First-principles data

At the revPBE level, L10 MnPt shows a calculated band gap of 0.0 eV. Measurements on it find a band gap of 0 eV (metallic, no gap).
At the GW (G0W0@LDA) level, PtHfS4 (P2/m) ((100) biaxial strain, ε = -2.4%) (remark: doubtful: the step to a band edge, which was taken from another method's bands, may not hold here) shows a calculated band gap of 1.3 eV.
At the HSE06@PBE level, an atomically thin sheet of ReNbS4 (biaxial strain ε∥ = +2.4%) shows a calculated band gap of 1.3 eV.
According to optB88-vdW, B1 LaS has a calculated band gap of 0.0 eV. In the lab, it shows a band gap of 0 eV (a metal, no gap).
At the GGA-PBEsol level, ZnCoPb2S4 (P4/mmm) shows a calculated band gap of 0.0 eV.
At the PW91 level, WTa3C4 (P-1) (C2/m-ordered, unlike-pair fraction 42%) shows a calculated band gap of 0.0 eV.
At the GGA-PBE level, Ni3CoHf2Si4 (C222) shows a calculated band gap of 0.0 eV.
According to r²SCAN, ordered Ga0.5Al0.5As0.5Sb0.5 (P3m1) has a calculated band gap of 0.6 eV.
According to HSE, SnZnO2 (P4mm) has a calculated band gap of 2.2 eV.
At the GGA-PBEsol level, TaZnB4 (Pmmm) (on the lattice of TaAlB4) shows a calculated band gap of 0.0 eV.
According to HSE06@PBE, RuZrN2 (R-3m) (+3% uniaxial deformation along [11-20], cell otherwise fixed) has a calculated band gap of 1.6 eV.
At the GW (G0W0@PBE) level, ordered In0.25Ga0.5Al0.25P (Pm) ((010) biaxial strain, ε = +0.5%) shows a calculated band gap of 1.8 eV.
At the GGA-PBEsol level, CdSb-type ZnSb (uniaxial strain ε = +2% along [100]) (remark: doubtful: the gap is so narrow that the bands may be crossed or inverted) shows a calculated band gap of 0.1 eV. Measurements on unstrained ZnSb (orthorhombic, Pbca) find a band gap of 0.5 eV (indirect).
At the PBE+U level, Y2Mn2O7 (Fd-3m) (+1.5% biaxial strain in the (001) plane) shows a calculated band gap of 1.1 eV.
At the PBE0@PBE level, SnSi2O6 (C222) (at 5 GPa) shows a calculated band gap of 5.9 eV.
At the HSE level, ScGa5N6 (R3) (same cell size and shape as Ga5AlN6) shows a calculated band gap of 3.9 eV.
According to GFN1-xTB (tight binding), GeSi5 (Imm2) (+1% uniaxial strain along [001]) has a calculated band gap of 0.4 eV.
According to GGA-PBE, TaV3O8 (Cmmm) (on the lattice of TaNb3O8) has a calculated band gap of 0.0 eV.
According to GW (G0W0@PBE), 2H-AlCuO2 (P63/mmc) has a calculated band gap of 3.0 eV.
At the HSE level, HfZrSe4 (I-4m2) (at 1.5 GPa) shows a calculated band gap of 0.4 eV.
According to mBJ, ordered In0.5Al1.5O3 (Cm) ((001) biaxial strain, ε = +0.5%) has a calculated band gap of 4.9 eV.
According to GGA-PBEsol, Fe4ScGd (F-43m) (under an applied pressure of 3 GPa) (remark: not the ground state) has a calculated band gap of 0.0 eV.
According to LDA, FeAl3Co4 (P4/mmm) ((100) in-plane biaxial strain of +3%, no out-of-plane cell relaxation) has a calculated band gap of 0.0 eV.
According to HSE06@PBE, ordered Cd0.25Mg0.5Zn0.25O (Amm2) (remark: doubtful: the k-points may have missed a band edge, or a crossing of bands) has a calculated band gap of 3.0 eV.
At the vdW-DF2 level, ordered Ge0.5Si2.5N4 (Pm) ((001) biaxial strain, ε = -1.6%) shows a calculated band gap of 4.3 eV.
According to RPBE, Hg2SSe (P-4m2) has a calculated band gap of 0.0 eV.
At the vdW-DF level, HfTaC2 (P2/m) (+3.6% uniaxial strain along [100]) shows a calculated band gap of 0.0 eV.
According to BLYP, Ta2O5 (Cmmm) (uniaxial strain ε = +3% along [001]) has a calculated band gap of 2.1 eV. Measurements on Ta2O5 (phase not stated) find a band gap of 4.0 eV (n-type).
According to r²SCAN, AlScLa2O6 (R-3) (uniaxial strain ε = +1% along [1-100]) has a calculated band gap of 4.5 eV.
At the PBE+rVV10L level, an atomically thin sheet of WNbS4 shows a calculated band gap of 0.0 eV.
According to HSE06@PBE, CdSnO2 (P4mm) (on the lattice of MgSnO2) has a calculated band gap of 1.1 eV.
At the GGA-PBEsol level, ordered Sn0.0625Ge0.0625Si0.875 (P-42m) shows a calculated band gap of 0.2 eV.